Simulation summary

Li2ZnO2 [P3_221] by r²SCAN => V/N 9.2 Å^3/atom
UTa2B6 [P6/mmm] by r²SCAN => V/N 9.8 Å^3/atom
K2MnWO5 [P4mm] by r²SCAN+U => V/N 14.1 Å^3/atom
Fe2CoOs [Fm-3m] by r²SCAN+rVV10 => V/N 12.4 Å^3/atom
Cs3CuO3 [P6_3/m] by r²SCAN+rVV10 => V/N 25.4 Å^3/atom
ThGeF8 [P2_1/m] by r²SCAN+rVV10 => V/N 13.2 Å^3/atom
Na3SbO4 (sodium orthoantimonate) [P2/c] by r²SCAN => V/N 12.1 Å^3/atom; vs experiment: volume 12.21 Å³/atom (diffraction)
PuSBr [Pmmn] by r²SCAN+rVV10 => V/N 30.1 Å^3/atom
LiNbI2Br4 [C2/m] by HSEsol => V/N 33.2 Å^3/atom
YRh3Se [Pm-3m], non-spin-polarized by r²SCAN => V/N 19.2 Å^3/atom
NbV2Al [Fm-3m] by r²SCAN => V/N 15.5 Å^3/atom
K2TeI6 (potassium hexaiodotellurate) [P2_1/c] by r²SCAN+rVV10 => V/N 41.1 Å^3/atom